DFT results

tetragonal ordered CoGe₀.₄Si₀.₆ (space group No. 123), (001) plane strained biaxially by +1% by GGA-PBE => average DOS within approximately ±0.2 eV of the Fermi level 0.630 states/eV per atom, spin polarization near the Fermi level -33.66 %, largest on-site spin moment 0.670 Bohr magnetons, total energy per atom referenced to zero strain 1.590 meV per atom, average of the two in-plane principal stresses (tension taken as positive) 1.969 GPa
tetragonal ordered PbHf₀.₅Ti₀.₅O₃ (space group No. 99) by GGA-PBE (remark: doubtful: it includes the strain energy of another functional's geometry) => formation energy from the elements -2.42 eV per atom
cubic NaBaTiBiO₆ (space group No. 216), [001] axis strained uniaxially by -1% by GGA-PBE (remark: doubtful) => theoretical minimum direct energy gap 0.738 eV
monoclinic ordered Hf₀.₄Zr₀.₆N (space group No. 12), shear strain of +3% between the [001] and [010] directions by GGA-PBEsol => ⟨dNN⟩ 2.224 Å, min. N–1NN distance 2.201 Å, longest center-to-vertex distance in the N coordination polyhedron 2.327 Å
hexagonal MoReSe₄ (space group No. 187) by DFT-LDA (remark: doubtful: it includes the strain energy of another functional's geometry) => formation energy from the elements -0.40 eV per atom
tetragonal GaAl₂PAs₂ (space group No. 119), (001) plane strained biaxially by +2% by PET-OMAD-S (machine-learned potential) (remark: without LO-TO splitting) => highest-frequency Γ mode without LO–TO splitting 397 1/cm
orthorhombic GeSi₂O₆ (space group No. 21), at 9 GPa by DFT-LDA (remark: doubtful) => hole effective mass mh* harmonically averaged over directions 2.252 m0
trigonal InGaAlN₃ (space group No. 156) by B3LYP => theoretical band gap Eg 2.43 eV
hexagonal NbTiN₂ (space group No. 187) by rSCAN => theoretical band gap Eg 0.00 eV
tetragonal ZrV₂ (space group No. 139) by GGA-PBEsol => average DOS within approximately ±0.2 eV of the Fermi level 1.297 states/eV per atom
Sn2S3Se (space group Cm), at 6 GPa by HSE06@PBE => theoretical minimum direct energy gap 1.448 eV
trigonal InGaAlP₃ (space group No. 156), same cell size and shape as InGaAlAs₃ by GGA-PBEsol => compression modulus 45 GPa
rhombohedral ordered MgSi₀.₅Ge₀.₅O₃ (space group No. 146) by MACE-MPA-0 (machine-learned potential) => V/N 9.5 Å^3/atom
rhombohedral VMoN₂ (space group No. 166) by MACE-MPA-0 (machine-learned potential) (remark: without LO-TO splitting) => highest-frequency Γ mode without LO–TO splitting 460 1/cm
tetragonal K₄Cd₂CS₂ (space group No. 123), at 1.5 GPa by GGA-PBE => volumetric strain -6.837 %
trigonal NaLiSO (space group No. 156), at 10 GPa by PBEsol+D3(BJ) => V/N 12.9 Å^3/atom
MgZnPI, sheet, +1% uniaxial strain in its plane, at right angles to a shortest lattice vector by HSE06@PBE (remark: doubtful) => ionization potential 3.69 eV
rhombohedral ordered MgIn₀.₅Ga₁.₅O₄ (space group No. 166), (0001) plane strained biaxially by -0.8% by GGA-PBEsol => V/N 10.9 Å^3/atom
CuAlCr4S8 (space group F-43m), at 12 GPa by TASK => largest on-site spin moment 2.972 Bohr magnetons; vs experiment: CuAlCr4S8 (F-43m) at ambient pressure: ordered moment 2.2 μB (for Cr, 2 K, powder neutron diffraction)
monoclinic FePdAs₂Se₂ (space group No. 4) by GGA-PBEsol => min. Fe–1NN distance 2.302 Å, longest center-to-vertex distance in the Fe coordination polyhedron 2.390 Å
trigonal ordered Mg₀.₂₅Zn₀.₇₅S₀.₅Se₀.₅ (space group No. 156), [1-100] axis strained uniaxially by +3% by GGA-PBEsol => hole effective mass mh* harmonically averaged over directions 0.403 m0, total energy per atom referenced to zero strain 4.233 meV per atom, uniaxial normal stress (compression negative) 2.181 GPa
cubic SrPt₂ (space group No. 227) by GGA-PBEsol => νH 0.310, longitudinal sound velocity vl (polycrystalline) 3.986 km/s, transverse wave speed cT in a polycrystalline solid 2.090 km/s, Debye characteristic temperature from elastic data 258.8 K
tetragonal Pb₂TiTaO₆ (space group No. 123) by GGA-PBEsol => V/N 12.6 Å^3/atom
trigonal K₂TiF₆ (space group No. 164) by r²SCAN => V/N 14.4 Å^3/atom; vs experiment: volume 14.63 Å³/atom (diffraction)